Calculated properties

At the r²SCAN level, NdGeSbO₆ [P312] (remark: 4f levels left out) shows a calculated band-gap energy of 4.4 eV.
According to HSE, Lu3Mg2GaHf2O12 [I41/acd] has a calculated band-gap energy of 5.9 eV.
According to r²SCAN, Ba₄Ta₂S₉ [Imm2] has a calculated band-gap energy of 1.6 eV.
At the HSEsol level, Na2GaIO6 [P21/c] shows a calculated band-gap energy of 3.0 eV.
According to r²SCAN, LiGdZn₁₄Ge₁₆As₂₄P₈ [P1] has a calculated band-gap energy of 0.8 eV.
At the r²SCAN level, Ir₂BeSi [Fm-3m] shows a calculated band-gap energy of 0.0 eV.
According to r²SCAN, Y₄RhSe₃ [I-43m] has a calculated band-gap energy of 0.0 eV.
According to r²SCAN+rVV10, GdBi₁₁Ge₁₂Te₃₆ [P321] has a calculated band-gap energy of 0.6 eV.
According to HSE, Al2Si34C35O [Pm] has a calculated band-gap energy of 2.6 eV.
According to DD-RSH-CAM with r²SCAN's spin-orbit coupling, SbPS₄ [P-1] has a calculated band-gap energy of 3.2 eV.
At the r²SCAN level, Zr₅Al₃C [P6₃/mcm] shows a calculated band-gap energy of 0.0 eV.
In experiments on GaSb0.75As0.25 (alloy, F-43m), the band gap is 0.68 eV (polycrystal, 300 K, optical). According to HSE, ordered GaSb₀.₇₅As₀.₂₅ [C2] has a calculated band-gap energy of 0.9 eV.
At the r²SCAN level, Li₅TlO₄ [P4₂/nmc] shows a calculated band-gap energy of 2.2 eV.
At the HSE level, HAsO₃ [C2/c] shows a calculated band-gap energy of 5.1 eV.
When In2O3 (Ia-3) is measured, the band gap is 2.9 eV (cubic bixbyite). At the HSE level, bixbyite In2O3 [Ia-3] shows a calculated band-gap energy of 2.6 eV.
According to HSE, ordered La₂Te₁.₅S₁.₅ [Pmc2₁] has a calculated band-gap energy of 0.7 eV.
According to r²SCAN+rVV10, Cs₂Ru₈Ir₄Al₇Ge₃Si₂ [P4mm] has a calculated band-gap energy of 0.0 eV.
In experiments on GaN (wurtzite, P63mc), the band gap is 3.42 eV. At the HSE level, GaN [P6₃/mmc] shows a calculated band-gap energy of 2.7 eV.
According to HSE, Cs2CaAt2I2 [I4/mmm] has a calculated band-gap energy of 4.3 eV.
According to r²SCAN+rVV10, LaTa₃W₃MoS₁₄ [Pm] (nonmagnetic calculation) has a calculated band-gap energy of 1.2 eV.
At the HSE level, LuZnBe(PO₄)F₄ [Pmma] shows a calculated band-gap energy of 6.3 eV.
At the r²SCAN level, CaHf₂Ti₂N₅ [C2/m] shows a calculated band-gap energy of 0.0 eV.
At the r²SCAN+rVV10 level, SrPd₄Sn₁₂ [Im-3] shows a calculated band-gap energy of 0.0 eV.
At the r²SCAN+rVV10 level, Na₂Mg₂OS₂ [I4/mmm] shows a calculated band-gap energy of 4.0 eV.
According to DD-r²SCANH with spin-orbit coupling, Pb₂RhTaO₆ [Fm-3m] has a calculated band-gap energy of 2.6 eV.
At the HSE level, NaBi₃O₃SICl [Pmma] shows a calculated band-gap energy of 0.0 eV.
According to HSEsol, MgCd4Se5 [I-4] has a calculated band-gap energy of 1.8 eV.
According to r²SCAN, LiScZr₂N₄ [R-3m] has a calculated band-gap energy of 1.7 eV.
According to r²SCAN, HfN₂ [R-3m] (nonmagnetic calculation) has a calculated band-gap energy of 0.0 eV.
According to DD-r²SCANH with spin-orbit coupling, LiLuO₂ [I4₁/amd] has a calculated band-gap energy of 7.2 eV.
According to DD-r²SCANH with spin-orbit coupling, Mg₂TaN₃ [C2/m] has a calculated band-gap energy of 2.4 eV.
At the HSE level, KLiTiSiO₅ [P4/nmm] shows a calculated band-gap energy of 5.0 eV.